Simulation summary

## Nb4Se9I4 (P4/nmm)
r2SCAN+rVV10 results
volume per atom: 31.1 A^3/atom

## rhombohedral Pt8K (R-3m, No. 166)
a learned potential, on a structure that the potential relaxed and DFT didn't results
V_MLIP (MLIP-relaxed geometry, not DFT-relaxed): 17.95 A^3/atom
E_f (MLIP energy and geometry, not DFT-relaxed): 0.192 eV per atom
MLIP energy above competing phases (MLIP-relaxed structure, no DFT relaxation): 233 meV atom⁻¹

## tetragonal AlGaK2Se4(110) surface (I-42m, No. 121)
r2SCAN results
γ_surf: 0.20 J/m^2

## hexagonal Mo8Al3N16 (P63/mmc, No. 194)
r2SCAN results
magnetic moment: 0.00 μB/atom

## monoclinic Ir8Sc7K15O30 (C2/m, No. 12), start: r²SCAN
GW (G0W0 from r2SCAN) results
calculated VBM–CBM gap: 3.86 eV

## rhombohedral Ba4O3 (R-3m, No. 166), neutral v_O defect, O-rich
r2SCAN+rVV10 results
formation enthalpy: 6.16 eV

## orthorhombic cadmium telluride (Pnnm, No. 58)
r2SCAN+rVV10 results
density: 5.87 g/cm3
E_compound − E_competing phases: 40 meV atom⁻¹
cohesion energy: 2.39 eV per atom
observed: CdTe (F-43m): cohesive energy = 2.2 eV per atom; CdTe (cubic, F-43m): density = 5.87 g/cm³ (300 K)

## hexagonal Ir13Y5 (P-6m2, No. 187)
r2SCAN results
density: 15.42 g/cm3
E_compound − E_competing phases: -6 meV atom⁻¹
cohesion energy: 7.01 eV per atom
electronic DOS g(E_F): 0.68 per eV per atom

## triclinic Sn4In7Zn4MoP15Cl(100) surface (P1, No. 1)
r2SCAN results
γ_surf: 0.67 J/m^2

## monoclinic CdHg3O4 (C2, No. 5)
r2SCAN+rVV10 results
shear modulus G: 20 GPa
E: 53 GPa

## rhombohedral BiLa2S (R-3m, No. 166)
r2SCAN+rVV10 results
E_form: -1.82 eV per atom

## rhombohedral TaTi7Mn4Ni4O24 (R3, No. 146), neutral v_O defect, O-rich
r2SCAN results
formation enthalpy: 5.34 eV

## monoclinic LaAsO3 (P21/m, No. 11)
G0W0 from r2SCAN results
calculated G₀W₀ quasiparticle band gap: 4.73 eV

## orthorhombic NiHfP (Pnma, No. 62)
r2SCAN results
shear modulus G: 97 GPa
E: 250 GPa

## rhombohedral Al4ScN5 (R3m, No. 160)
HSE06 results
calculated minimum direct energy gap: 4.74 eV
observed: Sc0.20Al0.80N (wurtzite, P63mc): band gap = 5.4 eV (film, optical absorption)

## monoclinic Pd11GdCa3LiO16 (Cm, No. 8)
r2SCANh results
calculated VBM–CBM gap: 0.35 eV